First-principles data

We ran SevenNet-l3i5 (machine-learned potential) on BeMg3Se2Te2 (space group Pmm2) (remark: without LO-TO splitting) and found that its top optical phonon is 399 cm-1. When tetragonal Pb₄Se₃SnTe₂ (space group I4mm) is calculated with PBEsol (remark: without LO-TO splitting), the top optical phonon is 143 cm-1. We ran LDA on orthorhombic CO₂ (space group Pnma) (pressurized to 1 GPa) (remark: without LO-TO splitting) and found that its top optical phonon is 2443 cm-1. In experiments on CO2 (alpha-CO2 (cubic), Pa-3), the highest zone-centre phonon is 2344 cm⁻¹ (film, 65 K, infrared transmission spectroscopy). We ran PET-OMat-S (machine-learned potential) on hexagonal Mn₃S₂Se (space group P6₃mc) (remark: without LO-TO splitting) and found that its top optical phonon is 295 cm-1. We ran MACE-MPA-0 (machine-learned potential) on monoclinic Co₆Cu (space group C2/m) (remark: without LO-TO splitting) and found that its top optical phonon is 253 cm-1. We ran MACE-MPA-0 (machine-learned potential) on monoclinic ordered Rb₂Zn₀.₅Cd₀.₅Ge₀.₅Sn₀.₅ (space group Cm) (remark: without LO-TO splitting) and found that its top optical phonon is 210 cm-1. We ran SevenNet-0 (machine-learned potential) on Nb2W2CN2 (space group Imm2) (remark: without LO-TO splitting) and found that its top optical phonon is 581 cm-1. When tetragonal CrNi₈ (space group I4/mmm) is calculated with PET-OMat-S (machine-learned potential) (remark: without LO-TO splitting), the top optical phonon is 278 cm-1. When tetragonal IrMn₄RhSi₂ (space group P4̄m2) is calculated with PET-OMat-S (machine-learned potential) (remark: without LO-TO splitting), the top optical phonon is 354 cm-1. When La6C2SnSb (space group Fm-3m) is calculated with MACE-MPA-0 (machine-learned potential) (remark: without LO-TO splitting), the top optical phonon is 299 cm-1. We ran SevenNet-0 (machine-learned potential) on trigonal PbSe₆Zn₅ (space group P3m1) (remark: without LO-TO splitting) and found that its top optical phonon is 204 cm-1. When tetragonal C₆NbSi₅ (space group P4̄m2) is calculated with PET-MAD-S 1.6 (machine-learned potential) (remark: without LO-TO splitting), the top optical phonon is 879 cm-1.